Computed values

| Compound | Symmetry | Case | Theory | Remark | Result | observed |
|---|---|---|---|---|---|---|
| LiMgPdCd | F-43m | - | GGA-PBE | - | near-Fermi-level density of states (DOS, window half-width ≈ 0.2 eV) 0.371 states/eV per atom; average vF 9.292 10⁵ m/s; modulus of rigidity (Hill average) 23.35 GPa; VRH-averaged elastic modulus E 62.70 GPa; elastic modulus C11 77.00 GPa; elastic modulus C12 61.06 GPa | - |
| Zn2GaAl3O8 | R-3m | - | GGA-PBE | doubtful | hole effective mass (harmonic mean over directions) 0.828 m0 | - |
| MoSeTe | - | nanosheet, +0.5% in-plane biaxial strain | LAK | - | computed minimum direct energy gap 1.248 eV | - |
| PtZrSe4 | C2/m, #12 | - | r2SCAN+rVV10 | - | average volume per atom 24 Å³/atom | - |
| wurtzite InSb | - | under biaxial strain of -1.5% in the (0001) plane | GGA-PBE | without LO-TO splitting | maximum zone-center phonon frequency (no LO-TO splitting) 173 cm⁻¹ | unstrained InSb (F-43m): highest zone-centre phonon = 179.5 cm⁻¹ (300 K, THz-TDS and far-FTIR reflectivity) |
| K2RhF6 | P-3m1 | - | GGA-PBEsol | - | average volume per atom 15 Å³/atom | - |
| Sb2Ga2PAs3 | Pm | - | GGA-PBEsol | - | average distance from the Sb site to its 4 nearest neighbors 2.883 Å | - |
| alpha-Zr | P63/mmc | +1% uniaxial strain along [11-20] | PET-OMat-S (machine-learned potential) | without LO-TO splitting | maximum zone-center phonon frequency (no LO-TO splitting) 138 cm⁻¹ | - |
| Al5P2As2Sb | R3m, #160 | - | LDA | - | computed minimum direct energy gap 0.707 eV | - |
| Al8CoY2 | P4/mmm, #123 | - | GGA-PBE | - | density 3.783 g/cm³; mean nearest-neighbour distance 2.750 Å; lattice parameter along the a axis 4.216 Å; lattice constant c 11.18 Å; avg. 1NN shell distance (Al site) 2.905 Å | - |
| Ni4Pt4CoFe3 | Pmm2, #25 | - | PET-OMat-S (machine-learned potential) | - | modulus of rigidity (Hill average) 93.25 GPa; VRH-averaged elastic modulus E 220.0 GPa; Voigt-Reuss-Hill Poisson ratio ν_VRH 0.180; longitudinal sound velocity vl (polycrystalline) 4.223 km/s; vt (polycrystal) 2.639 km/s; Debye temperature derived from elastic moduli 369.7 K | - |
| AlSbO4 | P3_121, #152 | - | SevenNet-l3i5 (machine-learned potential) | - | average volume per atom 16 Å³/atom | - |
| Fe3SSe2 | P-6m2, #187 | -2.4% [1-100] uniaxial strain | GGA-PBE | - | magnetic moment 0.9 μB/atom | - |
| TiCaO2S | P4/mmm, #123 | - | GGA-PBE | - | modulus of rigidity (Hill average) 72.18 GPa; VRH-averaged elastic modulus E 180.1 GPa; elastic modulus C11 307.7 GPa; elastic modulus C12 109.9 GPa; elastic modulus C13 37.95 GPa | - |
| rock-salt SrS | Fm-3m | +3% uniaxial strain along [001] | r²SCAN | - | hole effective mass (harmonic mean over directions) 0.573 m0; energy relative to the unstrained structure 7.747 meV/atom; σ_uniaxial (tensile > 0) 2.830 GPa | - |
| ordered W0.5Mo0.5Al5 | P312, #149 | under biaxial strain of +2% in the (0001) plane | revPBE | - | computed E_gap 0.0 eV | - |
| Ca4Al6O13 | I-43m | -1% biaxial strain in the (001) plane | rigid-ion Morse (force field) | - | energy relative to the unstrained structure 0.853 meV/atom; average in-plane normal stress (+ tensile, − compressive) -0.945 GPa | - |
| CuPt-ordered In0.5Ga0.5Sb | R3m, #160 | - | LDA | - | formation energy per atom -0.1 eV atom⁻¹ | - |
| ZnAgMn6N2 | P4/mmm, #123 | +1.6% [100] uniaxial strain | GGA-PBEsol | - | magnetic moment 1.1 μB/atom | - |
| NbTaC | P3m1, #156 | - | PET-OMat-S (machine-learned potential) | - | lowest optical phonon frequency at Γ (imaginary shown as negative) 140.0 cm⁻¹ | - |
| rock-salt TiC | - | - | rSCAN | - | near-Fermi-level density of states (DOS, window half-width ≈ 0.2 eV) 0.128 states/eV per atom | - |
| LiSbTe2 | R-3m | - | PBE+D3 | - | formation energy per atom -0.5 eV atom⁻¹ | - |
| Sn2CaBaO6 | P4/mmm, #123 | - | PW91 | - | computed E_gap 0.9 eV | - |
| ZrN | P63/mmc | +0.5% uniaxial strain along [0001] | GGA-PBEsol | without LO-TO splitting | maximum zone-center phonon frequency (no LO-TO splitting) 635 cm⁻¹ | - |